Within rSCAN, zinc germanium nitride (ZnGeN2) (space group Pna2_1) (fixed ZnSiN2 cell) is found to have a theoretical band-gap energy of 2.7 eV. In the lab, unstrained ZnGeN2 (Pna21) shows a band gap of 3.3 eV (approximate value).
Within PET-MAD-S 1.6 (machine-learned potential), Pb2SbCl (space group P4/mmm) is found to have an average volume per atom of 32 Å³/atom.
ordered Ge0.25Si0.75 (space group C2/m) (+1.5% [100] uniaxial strain) was studied in r2SCAN+rVV10, where its theoretical band-gap energy equals 0.6 eV.
SrAg4PbO4 (space group C2) (+1.5% (010) biaxial strain) was studied in DFT (PBE), where its E_strained − E_unstrained equals 1.829 meV atom⁻¹ and its direction-averaged in-plane stress σip (positive for tension) equals 1.040 GPa.
ordered PbS0.5Se0.5 (space group C2/m) was studied in DFT-LDA, where its Voigt–Reuss–Hill shear modulus equals 34.64 GPa, its Young's modulus (Voigt–Reuss–Hill average) equals 87.53 GPa, its ν (Hill average) equals 0.263, its polycrystalline longitudinal sound velocity equals 3.568 km s⁻¹, its polycrystalline transverse sound velocity equals 2.022 km s⁻¹ and its θD from the mean sound velocity equals 226.7 K.
Within DFT (PBEsol), Fe6Co5Ni (space group Cmmm) (-1% biaxial strain in the (001) plane) is found to have an average volume per atom of 11 Å³/atom.
As2PI (space group R-3m) (under 4.5 GPa) was studied in revPBE+D3(BJ), where its N(E) within ~0.2 eV of EF equals 0.493 states/eV per atom and its average electron speed at the Fermi level equals 8.535 10⁵ m/s.
Within TASK, ordered W0.25Mo0.75Te2 (space group Pmm2) (-1.6% (010) biaxial strain) (remark: doubtful) is found to have an electron effective mass of 0.46 mₑ.
Within DFT-LDA, 2H-gallium phosphide is found to have an average volume per atom of 20 Å³/atom. Measurements on GaP (F-43m) find a volume of 20.24 Å³/atom (diffraction).
SbTaAs2F2 (space group P-6m2) was studied in rev-vdW-DF2, where its average volume per atom equals 18 Å³/atom.
Within DFT (PBEsol), Ba2SnTiO6 (space group P4/mmm) (at 4 GPa) (remark: doubtful) is found to have an electron effective mass of 0.64 mₑ.
Within SevenNet-0 (machine-learned potential), HfGeO4 (space group P4/nbm) is found to have a softest optical mode frequency at q = 0 (negative if unstable) of 115.0 cm⁻¹.
Within DFT (PBEsol), YGaN2 (space group P4/mmm) is found to have a calculated density of 6.231 g/cm^3, a mean NN distance of 2.305 Å, a length of lattice vector a of 3.285 Å, a length of lattice vector c of 4.610 Å and an average Ga-site bond length (6 nearest neighbors) of 2.317 Å.
2H-silicon carbide (space group P6_3mc) (-2% [1-100] uniaxial strain) was studied in DFT (PBE), where its theoretical band-gap energy equals 2.1 eV. Measurements on unstrained SiC (2H, P63mc) find a band gap of 3.2 eV.
graphite (carbon) (space group P6_3/mmc) (-1% (0001) biaxial strain) was studied in GFN1-xTB (tight binding), where its softest optical mode frequency at q = 0 (negative if unstable) equals 21.15 cm⁻¹.
PtNiGeSi (space group Pm) was studied in DFT (PBEsol), where its average volume per atom equals 14 Å³/atom.
Within DFT (PBEsol), Pb3HfZr2O9 (space group Cmmm) is found to have a heat of formation of -2.6 eV per atom.
Within MACE-MPA-0 (machine-learned potential), RuIr2Si6 (space group P-3m1) is found to have a bulk modulus of 181 GPa.
tantalum pentoxide (Ta2O5) (space group Pmmn) (+1.5% (100) biaxial strain) was studied in DFT (PBE), where its longest O bond length in the first coordination shell equals 2.262 Å and its εzz (z normal to the (100) plane) equals -1.122 %.
Al2GaP2As (space group P3m1) (+3% (10-10) biaxial strain) was studied in PET-OMAD-S (machine-learned potential), where its average volume per atom equals 22 Å³/atom.
germanium carbide (GeC) (space group P3m1) was studied in PBEsol+D3(BJ), where its average volume per atom equals 12 Å³/atom.
Within Stillinger-Weber (force field), ordered Hg0.5Zn0.5S0.5Te0.5 (space group Pmm2) (-0.8% (001) biaxial strain) (remark: without LO-TO splitting) is found to have a top zone-centre optical mode of 423 cm⁻¹.
Within r2SCAN meta-GGA, ordered Hf0.5Zr0.5O2 (space group P-4m2) (+1.5% (100) biaxial strain) (remark: without LO-TO splitting) is found to have a top zone-centre optical mode of 657 cm⁻¹.
Within PET-MAD-S 1.6 (machine-learned potential), TiTa (space group Pm-3m) is found to have a relative total energy (P-6m2 phase taken as zero) of -31.17 meV atom⁻¹.
GaAlSb2 (space group Cm) (+1.2% uniaxial strain along [100]) was studied in HSE06@PBE, where its theoretical band-gap energy equals 1.2 eV.
Within PET-MAD-S 1.6 (machine-learned potential), ordered Cd0.25Zn0.75S0.75Se0.25 (space group Cm) is found to have an average volume per atom of 22 Å³/atom.
Within PET-OMat-S (machine-learned potential), Pd4GeSi3 (space group R3) is found to have an average volume per atom of 15 Å³/atom.
Within DFT (PBEsol), TiP-type hafnium phosphide (space group P6_3/mmc) is found to have a calculated density of 9.867 g/cm^3, a mean NN distance of 2.573 Å, a length of lattice vector a of 3.634 Å, a length of lattice vector c of 12.33 Å and an average Hf-site bond length (6 nearest neighbors) of 2.605 Å. In the lab, it shows a density of 9.78 g/cm³ (hexagonal, theoretical density) and a = 3.65 Å (hexagonal).
Within DFT (PBE), ordered Sn0.8Ge0.2S0.6Te0.4 (space group R3m) is found to have a length of lattice vector a of 4.226 Å, a length of lattice vector c of 52.68 Å, a calculated density of 5.495 g/cm^3 and a mean NN distance of 2.897 Å.
Within DFT (PBEsol), ordered CdHf0.5Zr0.5O3 (space group Fm-3m) (remark: doubtful) is found to have a N(E) within ~0.2 eV of EF of 0.069 states/eV per atom.
Within DFT (PBEsol), Cu2IrGa (space group Fm-3m) is found to have a length of lattice vector a of 5.903 Å, a calculated density of 12.56 g/cm^3, a mean NN distance of 2.556 Å, a shortest Ir–neighbor distance in the first coordination shell of 2.556 Å and a longest Ir bond length in the first coordination shell of 2.556 Å.
La4AgHgCu2Sb8 (space group I-42m) (ε = -3% along [001], all other strain components zero) was studied in DFT (PBE), where its uniaxial normal stress (compression negative) equals -2.583 GPa.